Relaxed structures from a DFT study of Ce on B's site in BN (F-43m)

They can include metastable forms and reference structures, such as a clean host or a free molecule. Learned potentials proposed many of the starting structures, and made any amorphous part.

A periodic cell (B63CeN64, charge +1), relaxed in r2SCAN with forces of up to 0.24 eV/Å left:
128
Lattice="-7.2194 0 7.2194 0 7.2194 7.2194 -7.2194 7.2194 0" pbc="T T T"
B -3.61 3.609 0.001
Ce -7.22 7.218 0.022
B -3.614 1.807 1.808
B -5.412 3.605 1.808
B -1.808 3.612 1.808
B -3.607 5.41 1.808
N -2.707 2.705 2.704
N -4.514 4.512 2.704
N -6.327 6.325 2.701
N -8.113 8.112 2.701
B -3.611 0.001 3.61
B -5.412 1.807 3.605
B -1.809 1.808 3.613
B -7.218 3.608 3.61
B -3.61 3.609 3.61
B -0.002 3.609 3.61
B -9.032 5.406 3.628
B -5.412 5.41 3.613
B -1.809 5.411 3.605
B -7.22 7.218 3.618
B -3.61 7.216 3.61
B -5.407 9.031 3.629
N -4.513 2.706 4.511
N -6.316 4.512 4.511
N -2.707 4.512 4.511
N -8.123 6.315 4.512
N -4.514 6.314 4.511
N -9.926 8.123 4.511
N -6.317 8.121 4.513
N -8.125 9.925 4.511
B -3.606 1.808 5.411
B -9.031 3.626 5.407
B -5.412 3.613 5.411
B -1.809 3.605 5.411
B -10.812 5.407 5.407
B -7.218 5.415 5.416
B -3.614 5.41 5.411
B -9.023 7.22 5.416
B -5.417 7.216 5.416
B -7.222 9.022 5.416
B -3.628 9.03 5.407
B -5.409 10.811 5.407
N -6.325 2.703 6.322
N -8.123 4.513 6.314
N -4.514 4.512 6.312
N -9.925 6.315 6.314
N -6.318 6.316 6.316
N -2.705 6.323 6.322
N -11.735 8.113 6.322
N -8.122 8.12 6.316
N -4.515 8.121 6.314
N -9.926 9.924 6.312
N -6.317 9.923 6.315
N -8.115 11.733 6.322
B -7.219 3.618 7.218
B -3.611 3.608 7.217
B -9.023 5.416 7.22
B -5.417 5.415 7.217
B -10.82 7.22 7.218
B -7.22 7.218 7.219
B -3.619 7.217 7.218
B -9.023 9.022 7.217
B -5.417 9.021 7.221
B -7.221 10.819 7.218
B -12.562 9.096 7.252
B -9.097 12.561 7.252
N -8.114 2.702 8.111
N -9.926 4.512 8.122
N -6.317 4.513 8.121
N -11.736 6.325 8.111
N -8.122 6.316 8.119
N -4.514 6.315 8.12
N -9.925 8.122 8.12
N -6.318 8.12 8.12
N -2.704 8.112 8.111
N -8.123 9.924 8.121
N -4.513 9.925 8.122
N -11.688 9.97 8.126
N -9.971 11.686 8.125
N -6.326 11.734 8.111
N -13.285 8.372 8.366
N -8.373 13.285 8.365
B -5.407 3.628 9.032
B -7.221 5.415 9.022
B -3.629 5.405 9.032
B -9.023 7.217 9.022
B -5.417 7.22 9.022
B -10.81 9.032 9.032
B -7.219 9.022 9.022
B -9.033 10.809 9.032
B -12.561 7.254 9.096
B -14.403 9.097 9.096
B -7.257 12.56 9.095
B -9.097 14.401 9.095
N -8.124 4.512 9.924
N -9.927 6.314 9.923
N -6.317 6.315 9.923
N -8.123 8.122 9.923
N -4.513 8.123 9.924
N -9.927 9.926 9.927
N -6.315 9.925 9.924
N -11.731 11.731 9.926
N -11.688 8.126 9.969
N -13.532 9.97 9.969
N -8.126 11.686 9.969
N -9.971 13.531 9.969
B -5.408 5.406 10.812
B -7.22 7.218 10.819
B -9.032 9.031 10.812
B -10.83 10.828 10.83
N -8.116 6.322 11.731
N -9.969 8.125 11.688
N -6.324 8.114 11.731
N -11.731 9.926 11.731
N -8.126 9.967 11.688
N -13.533 11.689 11.688
N -9.927 11.73 11.73
N -11.69 13.531 11.688
B -9.093 7.253 12.563
B -7.255 9.091 12.563
B -14.405 12.565 12.564
B -12.567 14.404 12.564
N -8.36 8.357 13.291
N -13.3 13.298 13.292
N -9.969 9.968 13.531
N -11.691 11.689 13.531
B -9.093 9.092 14.4
B -12.566 12.564 14.401

A periodic cell (B63CeN64, charge -1, atomic moments summing to 1.4 μB), relaxed in r2SCAN with forces of up to 0.39 eV/Å left:
128
Lattice="-7.2194 0 7.2194 0 7.2194 7.2194 -7.2194 7.2194 0" pbc="T T T"
B -3.612 3.61 0.002
B -1.804 3.607 1.802
N -2.707 2.704 2.704
N -4.515 4.512 2.704
N -6.322 6.324 2.71
N -8.114 8.112 2.705
B -7.22 3.609 3.61
B -3.611 3.608 3.612
B -0.001 3.612 3.614
B -5.415 5.413 3.617
B -1.805 5.414 3.608
B -7.218 7.217 3.617
B -3.607 7.219 3.613
B -9.024 9.023 3.614
B -5.405 9.033 3.63
N -4.514 2.704 4.511
N -6.316 4.511 4.511
N -2.708 4.51 4.51
N -8.124 6.314 4.513
N -4.514 6.314 4.51
N -9.926 8.122 4.51
N -6.316 8.123 4.513
N -8.125 9.923 4.51
B -3.608 1.804 5.412
B -5.415 3.609 5.412
B -7.219 5.413 5.413
B -3.615 5.413 5.412
B -9.025 7.219 5.414
B -5.416 7.217 5.413
B -7.22 9.024 5.413
B -9.024 10.824 5.413
N -6.323 2.704 6.323
N -8.124 4.512 6.314
N -4.515 4.511 6.312
N -9.926 6.314 6.314
N -6.318 6.316 6.316
N -2.715 6.319 6.318
N -11.733 8.114 6.322
N -8.122 8.12 6.316
N -4.516 8.122 6.314
N -9.927 9.924 6.311
N -6.317 9.924 6.313
N -8.118 11.723 6.319
Ce -7.215 0.019 7.228
B -7.22 3.61 7.222
B -9.026 5.412 7.223
B -5.415 5.412 7.221
B -10.826 7.217 7.224
B -7.22 7.218 7.222
B -3.613 7.216 7.219
B -9.027 9.025 7.221
B -5.416 9.025 7.221
B -10.827 10.831 7.223
B -7.22 10.824 7.221
B -12.566 9.09 7.274
B -9.079 12.578 7.257
N -8.114 2.704 8.113
N -9.927 4.509 8.122
N -6.315 4.511 8.121
N -11.729 6.323 8.116
N -8.123 6.315 8.119
N -4.515 6.314 8.12
N -9.926 8.123 8.122
N -6.318 8.121 8.119
N -2.709 8.114 8.114
N -8.126 9.924 8.121
N -4.512 9.925 8.121
N -11.68 9.977 8.124
N -9.972 11.687 8.119
N -6.324 11.724 8.114
N -13.261 8.399 8.395
N -8.383 13.271 8.379
B -10.827 5.414 9.021
B -7.221 5.412 9.022
B -3.625 5.403 9.029
B -9.027 7.216 9.022
B -5.416 7.218 9.022
B -10.812 9.034 9.033
B -7.22 9.025 9.021
B -3.613 9.022 9.021
B -12.623 10.845 9.032
B -9.035 10.816 9.029
B -5.418 10.824 9.02
B -12.57 7.265 9.088
B -14.389 9.093 9.095
B -7.262 12.571 9.082
B -9.088 14.386 9.084
N -8.126 4.51 9.922
N -9.927 6.312 9.924
N -6.317 6.314 9.921
N -8.124 8.123 9.92
N -4.514 8.123 9.923
N -9.927 9.928 9.925
N -6.314 9.924 9.924
N -11.731 11.73 9.926
N -11.682 8.122 9.975
N -13.533 9.978 9.979
N -8.122 11.685 9.971
N -9.975 13.533 9.972
B -7.222 7.217 10.824
B -9.035 9.032 10.816
B -5.416 9.023 10.829
B -10.828 10.828 10.832
B -12.627 12.623 10.816
B -9.032 12.624 10.846
B -10.831 14.436 10.83
N -8.119 6.321 11.72
N -9.972 8.122 11.685
N -6.324 8.113 11.726
N -11.732 9.928 11.73
N -8.125 9.973 11.68
N -13.537 11.687 11.684
N -9.927 11.731 11.729
N -11.685 13.53 11.682
B -9.082 7.257 12.576
B -10.844 9.032 12.623
B -7.272 9.085 12.566
B -12.627 10.816 12.624
B -9.035 10.842 12.622
B -14.403 12.577 12.577
B -10.815 12.623 12.624
B -12.574 14.383 12.569
N -8.387 8.385 13.267
N -13.275 13.271 13.27
N -9.977 9.974 13.533
N -11.687 11.686 13.535
B -9.092 9.086 14.39
B -12.577 12.572 14.398

A periodic cell (B63CeN64, charge -3, atomic moments summing to 1.3 μB), relaxed in r2SCAN with forces of up to 0.36 eV/Å left:
128
Lattice="-7.2194 0 7.2194 0 7.2194 7.2194 -7.2194 7.2194 0" pbc="T T T"
Ce -0.013 0.006 0.007
B -3.612 3.61 0.007
N -2.706 2.705 2.704
N -4.515 4.512 2.704
N -6.323 6.322 2.709
N -8.116 8.113 2.708
B -7.219 3.609 3.613
B -3.611 3.61 3.615
B -9.033 5.402 3.631
B -5.415 5.413 3.618
B -1.804 5.413 3.613
B -10.831 7.216 3.614
B -7.218 7.216 3.619
B -3.61 7.221 3.613
B -9.024 9.023 3.615
B -5.407 9.034 3.631
B -7.22 10.829 3.615
N -4.512 2.707 4.51
N -6.314 4.514 4.509
N -2.707 4.51 4.51
N -8.124 6.314 4.514
N -4.513 6.314 4.51
N -9.924 8.123 4.508
N -6.315 8.123 4.514
N -8.125 9.922 4.508
B -5.414 3.618 5.412
B -7.218 5.411 5.412
B -3.614 5.412 5.411
B -9.027 7.219 5.413
B -5.413 7.217 5.412
B -10.822 9.023 5.412
B -7.222 9.025 5.413
B -9.023 10.82 5.413
N -6.32 2.723 6.315
N -8.125 4.514 6.314
N -4.513 4.514 6.31
N -9.925 6.312 6.314
N -6.317 6.316 6.316
N -2.715 6.32 6.316
N -11.717 8.119 6.315
N -8.123 8.119 6.316
N -4.515 8.123 6.315
N -9.926 9.923 6.309
N -6.315 9.921 6.313
N -8.12 11.711 6.317
B -7.215 3.617 7.22
B -3.61 3.609 7.22
B -9.026 5.412 7.226
B -5.413 5.411 7.222
B -10.824 7.221 7.222
B -7.22 7.218 7.225
B -3.613 7.216 7.221
B -9.028 9.025 7.222
B -5.415 9.024 7.226
B -7.223 10.818 7.223
B -12.58 9.077 7.251
B -9.075 12.574 7.254
N -8.111 2.71 8.111
N -9.927 4.51 8.123
N -6.314 4.515 8.122
N -11.729 6.326 8.114
N -8.123 6.316 8.12
N -4.514 6.314 8.121
N -9.925 8.123 8.121
N -6.317 8.12 8.12
N -2.707 8.112 8.114
N -8.126 9.921 8.122
N -4.511 9.924 8.123
N -11.685 9.973 8.115
N -9.974 11.684 8.116
N -6.327 11.721 8.113
N -13.267 8.393 8.384
N -8.39 13.264 8.384
B -9.021 3.61 9.018
B -5.404 3.623 9.028
B -10.83 5.415 9.018
B -7.222 5.411 9.023
B -9.027 7.217 9.023
B -5.413 7.22 9.024
B -10.815 9.036 9.026
B -7.218 9.025 9.023
B -3.61 9.021 9.02
B -9.035 10.814 9.028
B -5.418 10.826 9.017
B -10.845 12.619 9.027
B -12.574 7.268 9.085
B -14.387 9.087 9.089
B -7.265 12.57 9.082
B -9.086 14.382 9.089
N -8.125 4.51 9.925
N -9.928 6.313 9.925
N -6.316 6.313 9.922
N -8.125 8.123 9.922
N -4.511 8.123 9.924
N -9.929 9.928 9.924
N -6.314 9.926 9.924
N -11.732 11.729 9.925
N -11.685 8.124 9.973
N -13.536 9.974 9.976
N -8.122 11.683 9.974
N -9.976 13.53 9.974
B -7.219 7.22 10.826
B -9.034 9.035 10.819
B -5.415 9.022 10.83
B -10.83 10.828 10.836
B -12.626 12.622 10.822
N -8.119 6.323 11.722
N -9.974 8.125 11.683
N -6.321 8.117 11.719
N -11.732 9.927 11.731
N -8.121 9.972 11.682
N -13.539 11.686 11.685
N -9.928 11.73 11.731
N -11.688 13.534 11.685
B -9.083 7.265 12.575
B -10.843 9.034 12.623
B -7.257 9.081 12.576
B -12.627 10.817 12.622
B -9.033 10.84 12.621
B -14.402 12.574 12.582
B -10.819 12.623 12.623
B -12.578 14.399 12.581
N -8.386 8.388 13.267
N -13.277 13.275 13.272
N -9.977 9.975 13.536
N -11.687 11.683 13.538
B -9.088 9.088 14.391
B -12.577 12.572 14.399

A periodic cell (B63CeN64, charge -3, atomic moments summing to 2.2 μB), relaxed in r2SCAN with forces of up to 0.52 eV/Å left:
128
Lattice="-7.2194 0 7.2194 0 7.2194 7.2194 -7.2194 7.2194 0" pbc="T T T"
N -2.706 2.705 2.703
N -4.514 4.513 2.702
N -6.321 6.321 2.714
N -8.119 8.117 2.714
B -7.22 3.61 3.61
B -3.611 3.609 3.608
B -0.001 3.608 3.61
B -5.416 5.415 3.614
B -1.804 5.414 3.609
B -10.828 7.218 3.61
B -7.22 7.218 3.616
B -3.612 7.219 3.61
B -9.024 9.022 3.615
B -5.407 9.032 3.624
N -4.511 2.708 4.511
N -6.315 4.513 4.51
N -2.709 4.51 4.511
N -8.124 6.315 4.514
N -4.515 6.314 4.51
N -9.925 8.122 4.51
N -6.316 8.122 4.514
N -8.124 9.923 4.51
B -9.033 3.624 5.409
B -5.414 3.618 5.416
B -10.815 5.404 5.409
B -7.219 5.413 5.416
B -3.62 5.413 5.416
B -9.026 7.22 5.416
B -5.413 7.218 5.416
B -10.82 9.024 5.416
B -7.221 9.024 5.416
B -3.626 9.032 5.409
B -9.026 10.819 5.416
B -5.407 10.813 5.409
N -6.318 2.721 6.317
N -8.124 4.516 6.313
N -4.514 4.513 6.31
N -9.923 6.315 6.313
N -6.317 6.316 6.316
N -2.722 6.316 6.317
N -11.719 8.12 6.316
N -8.122 8.121 6.316
N -4.517 8.123 6.314
N -9.926 9.924 6.31
N -6.316 9.92 6.313
N -8.122 11.714 6.317
B -7.218 3.618 7.218
B -3.61 3.609 7.217
B -9.026 5.412 7.22
B -5.412 5.411 7.218
B -10.823 7.22 7.217
B -7.22 7.218 7.22
B -3.618 7.217 7.217
B -9.028 9.025 7.218
B -5.414 9.024 7.221
B -7.222 10.818 7.218
B -3.61 10.828 7.218
B -12.58 9.078 7.252
B -9.078 12.578 7.251
N -8.115 2.715 8.113
N -9.927 4.511 8.122
N -6.315 4.516 8.122
N -11.724 6.323 8.114
N -8.122 6.317 8.121
N -4.516 6.314 8.122
N -9.923 8.122 8.122
N -6.318 8.12 8.121
N -2.715 8.114 8.114
N -8.124 9.92 8.122
N -4.512 9.926 8.122
N -11.685 9.973 8.119
N -9.974 11.684 8.118
N -6.325 11.721 8.113
N -13.266 8.393 8.387
N -8.394 13.264 8.386
B -9.021 3.612 9.024
B -10.826 5.417 9.023
B -7.222 5.412 9.029
B -9.026 7.217 9.03
B -5.413 7.22 9.029
B -10.816 9.033 9.033
B -7.218 9.025 9.03
B -3.613 9.02 9.024
B -12.625 10.842 9.034
B -9.034 10.814 9.033
B -5.418 10.824 9.024
B -10.843 12.622 9.034
B -12.578 7.259 9.084
B -14.4 9.08 9.084
B -7.259 12.577 9.084
B -9.081 14.398 9.084
N -8.126 4.512 9.925
N -9.927 6.312 9.925
N -6.316 6.315 9.925
N -8.123 8.122 9.925
N -4.513 8.124 9.925
N -9.928 9.927 9.925
N -6.313 9.925 9.925
N -11.731 11.729 9.926
N -11.685 8.123 9.972
N -13.536 9.973 9.972
N -8.123 11.684 9.971
N -9.974 13.533 9.972
B -7.22 7.218 10.831
B -9.034 9.033 10.816
B -5.415 9.023 10.828
B -10.829 10.828 10.83
B -12.625 12.623 10.817
B -9.033 12.624 10.843
N -8.12 6.319 11.726
N -9.976 8.123 11.683
N -6.319 8.118 11.726
N -11.732 9.926 11.729
N -8.124 9.975 11.683
N -13.536 11.682 11.683
N -9.927 11.73 11.73
N -11.683 13.533 11.682
B -9.087 7.258 12.58
B -7.259 9.087 12.58
B -14.401 12.569 12.58
B -12.572 14.397 12.58
N -8.396 8.395 13.257
N -13.264 13.262 13.257
N -9.975 9.974 13.534
N -11.684 11.682 13.534
Ce -7.221 7.218 14.428
B -9.084 9.083 14.394
B -12.575 12.573 14.394

A periodic cell (B63CeN64, charge -2, atomic moments summing to 1.8 μB), relaxed in r2SCAN with forces of up to 0.45 eV/Å left:
128
Lattice="-7.2194 0 7.2194 0 7.2194 7.2194 -7.2194 7.2194 0" pbc="T T T"
Ce -0.001 0.007 0.008
B -3.611 3.609 0.002
N -2.706 2.705 2.704
N -4.515 4.512 2.703
N -6.324 6.323 2.704
N -8.116 8.114 2.704
B -7.22 3.608 3.612
B -3.611 3.609 3.611
B -5.416 5.414 3.611
B -1.804 5.414 3.611
B -7.22 7.218 3.612
B -3.61 7.222 3.612
B -9.023 9.022 3.611
B -5.407 9.034 3.627
B -7.22 10.829 3.613
N -4.513 2.708 4.51
N -6.315 4.515 4.507
N -2.706 4.509 4.511
N -8.124 6.315 4.512
N -4.513 6.313 4.51
N -9.925 8.124 4.509
N -6.316 8.122 4.512
N -8.125 9.921 4.507
B -5.414 3.621 5.414
B -7.218 5.413 5.413
B -3.611 5.412 5.414
B -9.025 7.219 5.413
B -5.414 7.218 5.413
B -10.827 9.024 5.414
B -7.222 9.024 5.413
B -9.023 10.817 5.415
B -5.407 10.814 5.406
N -6.319 2.727 6.317
N -8.125 4.516 6.313
N -4.511 4.516 6.311
N -9.925 6.315 6.314
N -6.317 6.317 6.315
N -2.711 6.32 6.318
N -11.724 8.118 6.317
N -8.122 8.119 6.315
N -4.514 8.121 6.314
N -9.928 9.922 6.31
N -6.315 9.919 6.313
N -8.119 11.71 6.318
B -7.216 3.621 7.218
B -3.61 3.608 7.219
B -9.025 5.414 7.222
B -5.413 5.412 7.219
B -10.828 7.221 7.219
B -7.22 7.218 7.222
B -3.611 7.217 7.22
B -9.027 9.025 7.219
B -5.414 9.023 7.222
B -7.224 10.815 7.219
B -12.584 9.08 7.252
B -9.074 12.573 7.256
N -8.112 2.716 8.111
N -9.928 4.512 8.122
N -6.314 4.517 8.123
N -11.733 6.325 8.113
N -8.123 6.316 8.12
N -4.514 6.315 8.121
N -9.926 8.122 8.122
N -6.318 8.12 8.12
N -2.705 8.112 8.114
N -8.126 9.919 8.123
N -4.511 9.924 8.123
N -11.687 9.973 8.116
N -9.973 11.683 8.117
N -6.328 11.72 8.111
N -13.268 8.391 8.385
N -8.393 13.263 8.389
B -9.021 3.612 9.022
B -10.831 5.416 9.022
B -7.221 5.413 9.026
B -9.026 7.218 9.025
B -5.413 7.22 9.026
B -10.816 9.036 9.029
B -7.219 9.024 9.027
B -3.61 9.021 9.023
B -12.623 10.843 9.031
B -9.035 10.812 9.032
B -5.418 10.825 9.021
B -10.845 12.62 9.031
B -12.572 7.272 9.088
B -14.389 9.089 9.085
B -7.269 12.567 9.084
B -9.088 14.383 9.091
N -8.125 4.512 9.925
N -9.927 6.313 9.924
N -6.316 6.314 9.924
N -8.124 8.122 9.924
N -4.512 8.124 9.924
N -9.929 9.926 9.925
N -6.314 9.925 9.925
N -11.732 11.729 9.926
N -11.684 8.125 9.974
N -13.536 9.975 9.974
N -8.124 11.681 9.974
N -9.977 13.53 9.975
B -7.219 7.219 10.83
B -9.033 9.034 10.817
B -5.416 9.022 10.829
B -10.83 10.828 10.831
B -12.626 12.623 10.819
B -9.033 12.622 10.848
B -10.831 14.435 10.832
N -8.118 6.322 11.727
N -9.975 8.126 11.682
N -6.321 8.117 11.724
N -11.732 9.927 11.731
N -8.12 9.971 11.685
N -13.539 11.685 11.686
N -9.928 11.729 11.731
N -11.686 13.533 11.684
B -9.086 7.267 12.574
B -10.844 9.033 12.625
B -7.256 9.08 12.583
B -9.032 10.842 12.625
B -14.401 12.575 12.584
B -10.818 12.624 12.626
B -12.575 14.395 12.577
N -8.387 8.384 13.265
N -13.274 13.275 13.268
N -9.975 9.974 13.535
N -11.686 11.683 13.536
B -9.083 9.086 14.388
B -12.578 12.572 14.391

A periodic cell (B63CeN64, atomic moments summing to 0.9 μB), relaxed in r2SCAN with forces of up to 0.41 eV/Å left:
128
Lattice="-7.2194 0 7.2194 0 7.2194 7.2194 -7.2194 7.2194 0" pbc="T T T"
Ce -7.22 7.218 0.007
B -1.805 3.609 1.805
B -3.609 5.414 1.805
N -2.706 2.704 2.704
N -4.514 4.513 2.704
N -6.326 6.324 2.708
N -8.115 8.113 2.709
B -3.61 3.609 3.609
B -9.033 5.405 3.627
B -5.415 5.414 3.612
B -1.806 5.413 3.608
B -7.22 7.218 3.617
B -3.612 7.221 3.608
B -9.024 9.023 3.614
B -5.406 9.031 3.626
B -7.218 10.827 3.611
N -4.513 2.706 4.511
N -6.314 4.512 4.511
N -2.707 4.512 4.511
N -8.124 6.314 4.515
N -4.513 6.313 4.512
N -9.926 8.123 4.511
N -6.315 8.122 4.514
N -8.125 9.924 4.511
B -5.414 3.61 5.414
B -7.218 5.413 5.416
B -3.612 5.413 5.414
B -9.024 7.219 5.416
B -5.415 7.217 5.416
B -10.826 9.024 5.415
B -7.221 9.023 5.416
B -3.629 9.033 5.405
B -9.025 10.825 5.415
B -5.407 10.813 5.407
N -6.325 2.704 6.322
N -8.124 4.513 6.314
N -4.513 4.512 6.312
N -9.924 6.314 6.314
N -6.317 6.316 6.316
N -2.706 6.324 6.322
N -11.728 8.115 6.321
N -8.121 8.12 6.316
N -4.515 8.122 6.314
N -9.926 9.924 6.312
N -6.316 9.923 6.314
N -8.116 11.727 6.321
B -7.219 3.612 7.219
B -9.024 5.414 7.221
B -5.415 5.413 7.218
B -10.824 7.219 7.22
B -7.22 7.218 7.22
B -3.613 7.217 7.219
B -9.024 9.023 7.219
B -5.415 9.023 7.221
B -10.829 10.828 7.222
B -7.221 10.823 7.22
B -3.612 10.83 7.217
B -12.567 9.086 7.268
B -9.087 12.566 7.268
N -8.114 2.703 8.11
N -9.926 4.511 8.122
N -6.316 4.513 8.121
N -11.731 6.323 8.112
N -8.121 6.316 8.12
N -4.514 6.314 8.121
N -9.924 8.122 8.122
N -6.317 8.12 8.12
N -2.704 8.113 8.111
N -8.124 9.922 8.122
N -4.513 9.925 8.122
N -11.684 9.973 8.123
N -9.974 11.683 8.122
N -6.325 11.73 8.112
N -13.272 8.384 8.379
N -8.386 13.271 8.379
B -7.221 5.413 9.024
B -9.024 7.217 9.024
B -5.415 7.22 9.024
B -10.814 9.032 9.034
B -7.219 9.023 9.024
B -3.61 9.023 9.024
B -12.625 10.844 9.034
B -9.033 10.812 9.034
B -5.415 10.827 9.024
B -10.846 12.624 9.034
B -12.572 7.263 9.087
B -14.389 9.086 9.092
B -7.265 12.57 9.087
B -9.087 14.387 9.092
N -8.125 4.511 9.924
N -9.926 6.313 9.924
N -6.316 6.314 9.922
N -8.124 8.122 9.922
N -4.513 8.123 9.924
N -9.928 9.927 9.925
N -6.314 9.925 9.924
N -11.732 11.731 9.926
N -11.686 8.121 9.971
N -13.536 9.972 9.972
N -8.123 11.685 9.971
N -9.974 13.534 9.972
B -7.22 7.218 10.825
B -9.035 9.033 10.811
B -5.414 9.024 10.828
B -10.83 10.829 10.829
B -7.222 10.83 10.828
B -12.626 12.624 10.814
B -10.829 14.435 10.83
N -8.116 6.323 11.73
N -9.976 8.124 11.68
N -6.325 8.114 11.73
N -11.733 9.927 11.73
N -8.126 9.975 11.681
N -13.536 11.684 11.684
N -9.928 11.731 11.73
N -11.686 13.534 11.684
B -9.093 7.27 12.564
B -7.272 9.091 12.564
B -9.034 10.846 12.624
B -14.389 12.568 12.572
B -10.814 12.625 12.626
B -12.569 14.388 12.573
N -8.386 8.384 13.264
N -13.282 13.281 13.276
N -9.976 9.974 13.532
N -11.687 11.686 13.534
B -9.093 9.091 14.383
B -12.572 12.571 14.391

A periodic cell (B63CeN64, charge +2, atomic moments summing to 0.9 μB), relaxed in r2SCAN with forces of up to 0.12 eV/Å left:
128
Lattice="-7.2194 0 7.2194 0 7.2194 7.2194 -7.2194 7.2194 0" pbc="T T T"
B -3.613 3.607 0.004
B -1.816 3.612 1.812
B -3.606 5.403 1.811
N -2.711 2.701 2.7
N -4.518 4.508 2.7
N -6.324 6.333 2.691
N -8.105 8.114 2.691
B -1.816 1.81 3.613
B -3.615 3.604 3.606
B -0.008 3.619 3.62
B -9.029 5.41 3.626
B -5.409 5.402 3.613
B -1.817 5.401 3.596
B -7.218 7.22 3.622
B -3.6 7.21 3.62
B -5.398 9.04 3.649
N -4.519 2.7 4.507
N -6.318 4.509 4.507
N -2.716 4.503 4.502
N -8.121 6.317 4.509
N -4.519 6.309 4.505
N -9.929 8.12 4.507
N -6.315 8.123 4.511
N -8.129 9.92 4.505
B -0.005 5.339 5.341
B -1.881 7.212 5.339
B -3.607 1.809 5.404
B -9.028 3.626 5.41
B -5.41 3.611 5.404
B -1.818 3.594 5.402
B -10.813 5.41 5.41
B -7.218 5.415 5.416
B -3.625 5.401 5.402
B -9.023 7.221 5.416
B -5.419 7.213 5.415
B -7.225 9.02 5.415
B -3.626 9.024 5.408
B -5.415 10.813 5.409
N -6.324 2.694 6.331
N -8.121 4.511 6.315
N -4.519 4.506 6.308
N -9.928 6.317 6.315
N -6.319 6.314 6.313
N -2.723 6.306 6.305
N -11.744 8.115 6.331
N -8.124 8.119 6.313
N -4.516 8.118 6.311
N -9.932 9.919 6.308
N -6.32 9.922 6.311
N -8.132 11.716 6.306
B -7.217 3.622 7.221
B -3.601 3.618 7.209
B -1.883 5.336 7.211
B -9.023 5.416 7.221
B -5.419 5.415 7.214
B -10.816 7.221 7.221
B -7.222 7.217 7.217
B -3.627 7.208 7.209
B -9.024 9.02 7.214
B -5.421 9.018 7.218
B -12.52 9.136 7.247
B -1.88 9.071 7.192
B -7.23 10.811 7.21
B -5.368 12.56 7.191
Ce -14.328 7.334 7.349
N -8.106 2.694 8.113
N -9.929 4.508 8.119
N -6.315 4.513 8.122
N -11.743 6.332 8.114
N -8.124 6.314 8.118
N -4.516 6.312 8.117
N -9.925 8.123 8.122
N -6.32 8.118 8.117
N -2.711 8.109 8.108
N -8.126 9.922 8.117
N -4.516 9.922 8.118
N -11.67 9.988 8.138
N -9.964 11.694 8.12
N -6.329 11.728 8.108
N -8.359 13.299 8.28
N -13.212 8.442 8.436
B -5.399 3.649 9.041
B -7.225 5.415 9.021
B -3.627 5.408 9.026
B -9.023 7.214 9.021
B -5.421 7.217 9.019
B -10.79 9.04 9.041
B -7.221 9.018 9.018
B -3.622 9.025 9.026
B -9.031 10.812 9.025
B -5.413 10.816 9.026
B -12.518 7.247 9.137
B -1.883 7.19 9.071
B -14.409 9.139 9.137
B -7.248 12.556 9.07
N -8.129 4.506 9.919
N -9.932 6.309 9.919
N -6.32 6.312 9.921
N -8.126 8.118 9.921
N -4.516 8.119 9.921
N -9.918 9.932 9.931
N -6.319 9.922 9.921
N -11.726 11.74 9.931
N -11.668 8.137 9.987
N -13.521 9.989 9.987
N -8.127 11.7 9.954
N -9.958 13.531 9.954
B -5.414 5.408 10.814
B -7.229 7.209 10.812
B -3.613 7.221 10.828
B -9.03 9.024 10.813
B -5.414 9.024 10.818
B -10.825 10.833 10.834
B -7.217 10.825 10.827
N -8.131 6.307 11.715
N -9.962 8.119 11.695
N -6.329 8.109 11.727
N -11.727 9.932 11.739
N -8.127 9.955 11.7
N -13.539 11.697 11.696
N -9.924 11.734 11.732
N -11.703 13.531 11.7
B -7.249 9.069 12.56
B -12.589 14.408 12.561
N -8.352 8.282 13.305
N -13.376 13.31 13.31
N -9.957 9.955 13.529
N -11.703 11.702 13.53
